First-principles data

Calculations on Mg6MnO8 in Fm-3m with PBEsol (remark: without LO-TO splitting) yield a maximum zone-center phonon frequency (no LO-TO splitting) of 610 1/cm. Calculations on ZrRuCoMg in F4̄3m with PBEsol (remark: without LO-TO splitting) yield a maximum zone-center phonon frequency (no LO-TO splitting) of 318 1/cm. With PET-OMat-S (machine-learned potential), we obtain for Na2MnS2 in Ibam (remark: not the ground state; without LO-TO splitting) a maximum zone-center phonon frequency (no LO-TO splitting) of 319 1/cm. With PET-OMAD-S (machine-learned potential), we obtain for Sr₂In in P6̄2m (remark: without LO-TO splitting) a maximum zone-center phonon frequency (no LO-TO splitting) of 119 1/cm. Calculations on C₆H₃I₃ in P2₁2₁2₁ (at 1.5 GPa) with rVV10 (remark: without LO-TO splitting) yield a maximum zone-center phonon frequency (no LO-TO splitting) of 3108 1/cm. With r²SCAN, we obtain for MnPtPd₂ in P4/mmm (remark: without LO-TO splitting) a maximum zone-center phonon frequency (no LO-TO splitting) of 217 1/cm. Calculations on Au₂AgCo₂Zn₂ in C2/m with PBEsol (remark: doubtful: it relaxed to a cell whose proportions differ from the given one's by over 8%; without LO-TO splitting) yield a maximum zone-center phonon frequency (no LO-TO splitting) of 251 1/cm. With MACE-MPA-0 (machine-learned potential), we obtain for SrTiF6 in R-3m (remark: without LO-TO splitting) a maximum zone-center phonon frequency (no LO-TO splitting) of 602 1/cm. Calculations on Ga₆PAs₅ in R3 with GFN1-xTB (tight binding) (remark: without LO-TO splitting) yield a maximum zone-center phonon frequency (no LO-TO splitting) of 297 1/cm. Calculations on Mn₅HgS₄Se₂ in P3m1 with SevenNet-0 (machine-learned potential) (remark: without LO-TO splitting) yield a maximum zone-center phonon frequency (no LO-TO splitting) of 276 1/cm. With SevenNet-l3i5 (machine-learned potential), we obtain for YCuSn₂S₄ in P2/m (remark: without LO-TO splitting) a maximum zone-center phonon frequency (no LO-TO splitting) of 292 1/cm. Experimentally, SiC (3C (zinc blende), F-43m) has a highest zone-centre phonon of 797.5 cm⁻¹ (292 K, FTIR reflectance). Calculations on SiC in P3m1 with r²SCAN (remark: without LO-TO splitting) yield a maximum zone-center phonon frequency (no LO-TO splitting) of 944 1/cm. With BEEF-vdW, we obtain for BaAu in Pm3̄m (remark: without LO-TO splitting) a maximum zone-center phonon frequency (no LO-TO splitting) of 71 1/cm. With PET-OMat-S (machine-learned potential), we obtain for Mg₂Pt₉Ru in P4/mmm (remark: without LO-TO splitting) a maximum zone-center phonon frequency (no LO-TO splitting) of 280 1/cm. Calculations on Al₆O in R3̄m with PBEsol (remark: without LO-TO splitting) yield a maximum zone-center phonon frequency (no LO-TO splitting) of 666 1/cm. Calculations on Au5SbS4 in P-1 with PET-MAD-S 1.6 (machine-learned potential) (remark: without LO-TO splitting) yield a maximum zone-center phonon frequency (no LO-TO splitting) of 354 1/cm.